WCuAl4 (space group Cmme) / DFT-LDA / N(E) within ~0.4 eV of E<sub>F</sub> 0.516 states/eV per atom
S<sub>2</sub>Ti, sheet, using the TiSe<sub>2</sub> cell parameters / r2SCAN+SOC (remark: without LO-TO splitting) / highest-frequency Γ mode without LO–TO splitting 355 cm^-1
KFe2S6 (space group Fd-3m), at 4 GPa / MACE-MPA-0 (machine-learned potential) (remark: not the ground state) / cell volume per atom 18.9 Å^3/atom
F<sub>4</sub>K<sub>2</sub>Pd (space group I4/mmm) / MACE-MPA-0 (machine-learned potential) / VRH shear modulus G 15.53 GPa / modulus of elasticity (Hill average) 41.26 GPa / elastic constant C<sub>11</sub> 69.76 GPa / elastic constant C<sub>12</sub> 22.61 GPa / elastic constant C<sub>13</sub> 26.35 GPa / elastic constant C<sub>33</sub> 69.94 GPa
GaInO<sub>6</sub>Sc<sub>2</sub> (space group R3), R3-ordered, unlike-pair fraction 12% / DFT (PBEsol) (remark: doubtful: it includes the strain energy of another functional's geometry) / total energy with respect to the R3 configuration with 100% unlike-atom pairs -10.56 meV/atom
LuPtGa2 (space group P4/mmm) / DFT (PBEsol) / ⟨d<sub>NN</sub>⟩ 2.859 angstrom / a 4.044 angstrom / unit-cell edge length c 4.246 angstrom / average nearest-neighbor distance at the 12-coordinate Ga site 2.908 angstrom
Cd<sub>2</sub>ClI<sub>3</sub> (space group R-3m), under biaxial strain of +1.6% in the (0001) plane / DFT-LDA / harmonic mean of the directional hole effective masses 0.647 m0
O<sub>3</sub>ScY (space group P3m1) / SevenNet-l3i5 (machine-learned potential) / enthalpy of formation -3.44 eV per atom
Ba3HfTi2O9 (space group P4/mmm) / DFT (PBEsol) / calculated energy band gap 1.79 eV
Ti3Fe6Sn2C (space group P-3m1) / PET-OMat-S (machine-learned potential) / enthalpy of formation 0.03 eV per atom
TiW<sub>3</sub> (space group R-3m) / DFT (PBEsol) / N(E) within ~0.2 eV of E<sub>F</sub> 0.865 states/eV per atom / mean Fermi velocity ⟨v<sub>F</sub>⟩ 4.791 10⁵ m/s / polarization-averaged intraband plasma energy 6.668 eV / ħω_p,ab 6.432 eV / Drude plasma energy ħω_p along the c axis 7.116 eV / orientation-averaged ρλ product 6.847 10⁻¹⁶ Ω m²
VC (space group P63/mmc) / DFT (PBE) / cell volume per atom 10.6 Å^3/atom; vs measured: VC (Fm-3m): volume = 9.14 Å³/atom (diffraction)
CdZnS2 (space group P-4m2), +1% biaxial strain in the (110) plane / GW (G0W0 from PBE) / calculated smallest valence-to-conduction band gap at the same k-point 2.119 eV
CrF<sub>7</sub>FeSr (space group C2/c) / DFT (r2SCAN) / highest spin moment of any atom 3.700 μ_B
Li<sub>2</sub>NbO<sub>6</sub>Ta (space group R3), uniaxial strain ε = +0.8% along [0001] / DFT (PBE) / harmonic mean of the directional hole effective masses 1.868 m0 / E<sub>strained</sub> − E<sub>unstrained</sub> 0.365 meV/atom / uniaxial normal stress (compression negative) 1.593 GPa
C<sub>3</sub>Si<sub>2</sub>Ti (space group P3m1), under biaxial strain of -0.75% in the (0001) plane / hybrid DFT (HSE06) / calculated smallest valence-to-conduction band gap at the same k-point 1.865 eV